{"compound": "rock salt NaBr", "method": "PET-OMAD-S (machine-learned potential)", "longitudinal sound velocity v_l (polycrystalline) [km/s]": 3.369, "polycrystalline transverse sound velocity [km/s]": 1.940, "Debye temperature Θ_D from the average sound velocity [K]": 216.2, "measured": "longitudinal speed of sound = 3.28 km/s (at 298 K), transverse speed of sound = 1.928 km/s (rock salt, 298 K, Hill average of single-crystal elastic constants, ultrasonic pulse), Debye temperature = 224 K (NaCl structure, 298 K, from elastic constants)"}
{"compound": "GaAlNP", "space_group": "No. 156", "system": "+1.5% strain applied along the [0001] axis", "method": "r²SCAN", "cell length a [Å]": 3.501, "c-axis lattice parameter [Å]": 5.886, "calculated density [g cm⁻³]": 3.766, "avg. NN distance r_NN [Å]": 2.041, "minimum distance from P to its nearest neighbors [Å]": 2.268, "longest P bond length in the first coordination shell [Å]": 2.360}
{"compound": "CdHgSe2", "space_group": "No. 8", "method": "GAM", "theoretical bandgap energy [eV]": 0.0}
{"compound": "MoRh", "space_group": "Cmmm", "system": "on the lattice of VRh", "method": "TM", "theoretical bandgap energy [eV]": 0.0, "measured": "unstrained MoRh (phase not stated): band gap = 0 eV (a metal, no gap)"}
{"compound": "Sc2ZrGa", "space_group": "No. 25", "method": "GGA-PBEsol", "cell volume per atom [Å3/atom]": 20}
{"compound": "Zr2NiGe", "space_group": "No. 11", "method": "r²SCAN", "⟨d⟩ from the Ni site to its 9 NNs [Å]": 2.711}
{"compound": "MgCd2S2Se", "space_group": "No. 44", "system": "at a pressure of 3 GPa", "method": "PBEsol+D3(BJ)", "remark": "without LO-TO splitting", "top zone-centre optical mode [cm^-1]": 385}
{"compound": "Ba3Zn3SbAs2H3", "space_group": "No. 146", "method": "r2SCAN+SOC", "E_form [eV/atom]": -0.9}
{"compound": "TaFe4Pd", "space_group": "No. 216", "method": "MACE-MPA-0 (machine-learned potential)", "E_form [eV/atom]": -0.2}
{"compound": "Sn3GeO8", "space_group": "No. 115", "system": "ε_biax = -1% in the (110) plane", "method": "r²SCAN", "minimum optical phonon frequency ω_min at the Γ point (imaginary modes negative) [cm^-1]": 51.03, "ε_∞ (isotropic average)": 3.774, "isotropically averaged refractive index n(λ → ∞)": 1.943}
{"compound": "Ti4InAl", "space_group": "No. 187", "method": "r²SCAN", "theoretical bandgap energy [eV]": 0.0}
{"compound": "Ga3BP4", "space_group": "No. 38", "method": "PET-OMat-S (machine-learned potential)", "polycrystalline shear modulus in the Voigt-Reuss-Hill approximation [GPa]": 56.35, "isotropic Young's modulus in the Voigt–Reuss–Hill (VRH) scheme [GPa]": 139.4, "VRH Poisson's ratio": 0.237, "Vickers hardness (empirical model) [GPa]": 8.509, "longitudinal sound velocity v_l (polycrystalline) [km/s]": 6.487, "polycrystalline transverse sound velocity [km/s]": 3.807}
{"compound": "Hg2Be4S3Se3", "space_group": "P3m1", "method": "SOGGA", "remark": "without LO-TO splitting", "top zone-centre optical mode [cm^-1]": 639}
{"compound": "epsilon-Ag3Sn", "system": "ε_biax = -1% in the (001) plane", "method": "r²SCAN", "minimum optical phonon frequency ω_min at the Γ point (imaginary modes negative) [cm^-1]": 57.88}
{"compound": "ScIn2AlN4", "space_group": "No. 166", "method": "SCAN", "remark": "doubtful: it includes the strain energy of another functional's geometry", "E_form [eV/atom]": -0.8}
{"compound": "YZrPb", "space_group": "P4/nmm", "method": "HSE", "cell volume per atom [Å3/atom]": 27}
{"compound": "Mo3N2", "space_group": "No. 167", "method": "PET-OMat-S (machine-learned potential)", "elastic stiffness constant C44 [GPa]": 139.7, "VRH Poisson's ratio": 0.315, "longitudinal sound velocity v_l (polycrystalline) [km/s]": 7.215, "polycrystalline transverse sound velocity [km/s]": 3.752, "Debye temperature Θ_D from the average sound velocity [K]": 555.0}
{"compound": "La2Ge2Se", "space_group": "No. 166", "system": "at a pressure of 6 GPa", "method": "r2SCAN+SOC", "cell volume per atom [Å3/atom]": 24}
{"compound": "BaMgAl3", "space_group": "No. 119", "system": "+1% strain applied along the [100] axis", "method": "r²SCAN", "c-axis lattice parameter [Å]": 11.75, "calculated density [g cm⁻³]": 3.178, "avg. NN distance r_NN [Å]": 2.908, "minimum distance from Ba to its nearest neighbors [Å]": 3.545, "longest Ba bond length in the first coordination shell [Å]": 3.758, "average lateral strain [%]": -0.224}
{"compound": "C2F4", "space_group": "No. 14", "system": "at a pressure of 2 GPa", "method": "DSH", "theoretical lowest direct bandgap [eV]": 9.901}
{"compound": "PdSnIn2", "space_group": "No. 65", "method": "LDA", "remark": "doubtful: it relaxed to a cell whose proportions differ from the given one's by over 8%", "minimum optical phonon frequency ω_min at the Γ point (imaginary modes negative) [cm^-1]": -31.51}
{"compound": "SrAg2PbS4", "space_group": "No. 121", "system": "+1.5% strain applied along the [100] axis", "method": "r²SCAN", "density of electronic states g(E) within roughly 0.2 eV on either side of the Fermi level [states/eV per atom]": 0.565, "E_strain [meV atom⁻¹]": 1.457, "σ_uniaxial (tensile > 0) [GPa]": 1.269}
{"compound": "Cu2ZnI4", "space_group": "No. 111", "method": "r²SCAN", "E_form [eV/atom]": -0.5}
{"compound": "Zr2S", "space_group": "P63/mmc", "method": "r²SCAN", "cell volume per atom [Å3/atom]": 20}
{"compound": "MgRuGa", "space_group": "Pmmm", "method": "r²SCAN", "minimum optical phonon frequency ω_min at the Γ point (imaginary modes negative) [cm^-1]": 147.5}
{"compound": "Sn2GeSi", "space_group": "C2/m", "method": "HISS", "electron effective mass [m_0]": 0.11}
{"compound": "NaLuSe2", "space_group": "No. 166", "method": "GGA-PBEsol", "remark": "without LO-TO splitting", "top zone-centre optical mode [cm^-1]": 186}
{"compound": "Na3TeO3F3", "space_group": "No. 146", "system": "at a pressure of 3 GPa", "method": "HSE", "theoretical bandgap energy [eV]": 4.8}
{"compound": "Na3HgF6", "space_group": "No. 146", "system": "at a pressure of 12 GPa", "method": "PET-MAD-S 1.6 (machine-learned potential)", "cell volume per atom [Å3/atom]": 12}
{"compound": "TaRu2In", "space_group": "No. 225", "method": "LDA", "cell volume per atom [Å3/atom]": 15}
{"compound": "BaSr3Ni4Si4", "space_group": "I4mm", "system": "at 2 GPa", "method": "r2SCAN+SOC", "cell volume per atom [Å3/atom]": 23}
{"compound": "MgZrCu4", "space_group": "F-43m", "method": "GGA-PBEsol", "bulk modulus B [GPa]": 131}